{"formula": "TaNb2Cr2N5 (tantalum niobium chromium nitride)", "sg": "Imm2", "case": "under 15 GPa", "xc": "DFT-r2SCAN", "average volume per atom [Å3/atom]": 9.6}
{"formula": "Nb-Co-Pt-Al compound Nb4CoPtAl6", "sg": "P-3m1", "case": "-1.6% equibiaxial strain in (0001)", "xc": "DFT-r2SCAN", "average volume per atom [Å3/atom]": 14.8}
{"formula": "Co-Pt-Ni compound Co2Pt2Ni3", "sg": "C2/m", "case": "uniaxial strain ε = +2.4% along [010]", "xc": "DFT-r2SCAN", "average volume per atom [Å3/atom]": 12.2}
{"formula": "xenon tetrafluoride (XeF4)", "sg": "I4/m", "case": "under 8 GPa", "xc": "r²SCAN+D3(BJ)", "average volume per atom [Å3/atom]": 12.5}
{"formula": "Sc5BiSiSe3S2", "sg": "Cm", "xc": "DFT-r2SCAN", "average volume per atom [Å3/atom]": 21.9}
{"formula": "spinel nickel germanate", "xc": "WC", "average volume per atom [Å3/atom]": 9.9}
{"formula": "B2 CoFe", "sg": "Pm-3m", "measured": "volume = 11.66 Å³/atom (diffraction)", "xc": "EAM (force field)", "average volume per atom [Å3/atom]": 11.4}
{"formula": "AlGaPbBr6", "sg": "R3", "case": "+0.5% uniaxial strain along [11-20]", "xc": "r²SCAN+D3(BJ)", "average volume per atom [Å3/atom]": 33.5}
{"formula": "MnCoCdSi (manganese cobalt cadmium silicide)", "sg": "P4mm", "case": "+2.4% equibiaxial strain in (100)", "xc": "DFT-PBEsol", "average volume per atom [Å3/atom]": 13.4}
{"formula": "h-ditungsten trinitride", "xc": "optB86b-vdW", "average volume per atom [Å3/atom]": 11.3}
{"formula": "Ti-Cd compound Ti2Cd", "sg": "P63/mmc", "measured": "Ti2Cd (I4/mmm): volume = 18.36 Å³/atom (diffraction)", "xc": "DFT-r2SCAN", "average volume per atom [Å3/atom]": 18.5}
{"formula": "Ti3C2Si", "sg": "P63/mmc", "case": "at 3 GPa", "measured": "Ti3C2Si (P63/mmc) at ambient pressure: volume = 11.96 Å³/atom (diffraction)", "xc": "DFT-HSE06", "average volume per atom [Å3/atom]": 11.6}
{"formula": "Ga2SSe2", "sg": "P-3m1", "xc": "rev-vdW-DF2", "average volume per atom [Å3/atom]": 21.4}
{"formula": "K2ZrTiO6", "sg": "Cm", "case": "+1.6% uniaxial strain along [100]", "xc": "r²SCAN+rVV10", "average volume per atom [Å3/atom]": 13.3}
{"formula": "Mg4Pd3Zn", "sg": "R-3m", "xc": "DFT-PBEsol", "average volume per atom [Å3/atom]": 15.9}
{"formula": "ditantalum silicide (Ta2Si)", "sg": "I4/mcm", "case": "uniaxial strain ε = -0.8% along [100]", "xc": "PET-MAD-S 1.6 (machine-learned potential)", "average volume per atom [Å3/atom]": 15.9}
{"formula": "Fe2CoPt3", "sg": "P2/m", "xc": "DFT-r2SCAN", "average volume per atom [Å3/atom]": 13.8}
{"formula": "Ca2MoO5 (calcium molybdenum oxide)", "sg": "I4mm", "xc": "AM05", "average volume per atom [Å3/atom]": 18.0}
{"formula": "L10 iron platinum", "measured": "volume = 13.70 Å³/atom (diffraction)", "xc": "DFT-PBEsol", "average volume per atom [Å3/atom]": 13.5}
{"formula": "BaPtN (barium platinum nitride)", "sg": "P42/mmc", "xc": "PET-OMAD-S (machine-learned potential)", "average volume per atom [Å3/atom]": 20.6}
{"formula": "U2CoC2 (uranium cobalt carbide)", "sg": "I4/mmm", "xc": "DFT-PBEsol", "average volume per atom [Å3/atom]": 13.4}
{"formula": "Na2TiN2 (sodium titanium nitride)", "sg": "P-3m1", "xc": "HISS", "average volume per atom [Å3/atom]": 15.1}
{"formula": "Hf2ZrTiN4 (hafnium zirconium titanium nitride)", "sg": "C2/m", "case": "-3% equibiaxial strain in (100)", "xc": "DFT-r2SCAN", "average volume per atom [Å3/atom]": 10.8}
{"formula": "Hf2AlN", "sg": "R3m", "xc": "DFT-PBEsol", "average volume per atom [Å3/atom]": 15.4}